First-principles data

Calculations on tantalum(V) oxide (space group I4/mmm) with HSE06@PBE yield a calculated min. direct gap of 3.456 eV. Experimentally, Ta2O5 (Amm2) has a band gap of 4.0 eV (powder, diffuse reflectance).